Simulation summary

formula  symmetry  system  theory  remark  result  experiment
PrTiGe  P4/nmm  (001) surface  r²SCAN  -  E_surf 0.54 J m-2  -
ScPtSn  P-62m  -  r²SCAN  -  magnetic moment per atom 0.00 Bohr magnetons per atom  -
CaBiO2Cl  Cmcm  -  HSE  -  calculated min. direct gap 4.88 eV  -
TbW2Si2C  P4/mmm  -  GGA-PBEsol  -  volumetric mass density 10.71 g/cc; total DOS at the Fermi energy 0.40 per eV per atom  -
as-grown Ge:Ga (Ga concentration 10^20.6 cm⁻³, growth at 700 °C)  -  -  Ours   (r2SCAN)  -  base-10 logarithm of the hole concentration per cm³ 20.60  -
oxygen-bridged dimer NC–Si–O–Si(O)–OH  -  -  VASP (PBE, half hole)  -  O 1s chemical shift -0.72 eV; Si 2p core-level shift of the right atom 1.91 eV  -
CrTiO5  Cmc2_1  -  r2SCAN+rVV10  -  heat of formation -2.41 eV/atom  -
K2BiTaO6  Fm-3m  -  r2SCAN+rVV10  -  heat of formation -2.14 eV/atom  -
Zn-ZIF with Br at the 2-position and Cl at the 4- and 5-positions of the linker  -  -  r2SCAN-D4  -  LCD 9.08 Å  -
In4PAs3 grown cation layer first on AlIn3As4 strained by +0.5%, with Ge–Ge pairs incorporated  -  -  Ours   (LDA)  positive if it keeps its carrier in the second material  VB offset 0.228 eV; conduction band offset (CBO) -0.519 eV  -
Ta9Bi  Pmmn  -  r2SCAN+rVV10  -  volumetric mass density 15.38 g/cc; decomposition energy (negative if stable) 91 meV atom⁻¹; cohesive energy (E_coh) 7.67 eV/atom; total DOS at the Fermi energy 1.10 per eV per atom  -
PbCu2SiS4  P3_121  -  r²SCAN  -  magnetic moment per atom 0.00 Bohr magnetons per atom  -
h-MgO  -  -  r²SCAN  -  heat of formation -2.91 eV/atom  MgO (NaCl type, Fm-3m): formation enthalpy -601.7 kJ/mol (298 K)
CaI2  R-3m  (0001) surface  r2SCAN+rVV10  -  ionization potential (IP) 7.00 eV  -
Li3Ba4SiP2  Pm  (001) surface  RPBE  -  DFT-RPBE adsorption energy E_ad of molecularly adsorbed N2 -0.27 eV  -
HgInIO6  P321  -  HSE06+D3  -  heat of formation -0.69 eV/atom  -
Ca2Y6S7  Fm-3m  (100) surface  r2SCAN+rVV10  -  E_surf 0.87 J m-2  -
Se in Al44Ga4N48  -  -  HSE (32% exact exchange)  -  formation energy relative to the unstrained binary compounds 3 meV per cation  -
ZnAl2Se4  I-4  -  vdW-DF-cx  -  volumetric mass density 4.37 g/cc  density 4.37 g/cm³ (chalcopyrite type)
rhombohedral KIO3  -  -  r²SCAN  -  atomic volume 17.8 Å3/atom  KIO3 (P1): volume 17.76 Å³/atom (diffraction)
Ba2ZnAsN  P21/m  (10-1) surface  r²SCAN  -  ionization potential (semilocal DFT) 2.00 eV; semilocal EA 1.09 eV  -
NdIrSi3H  Cm  -  r²SCAN  -  heat of formation -0.61 eV/atom  -
BAs:Be (N_Be = 10^18.55 cm⁻³, T_growth = 900 °C, anion share = 1)  -  -  HSE (25% exact exchange, 33% in cubic BN) defect energies in mass action  -  base-10 logarithm of the hole concentration per cm³ 18.43; dopant supersaturation -0.203 eV  -
SrVO3(OH)  P1  -  r²SCAN  -  energy gain on self-trapping of an excess electron 1.50 eV; electron polaron level depth (E_CBM − ε_pol) 2.93 eV; energy level below the CBM of an electron self-trapped on V 2.93 eV  -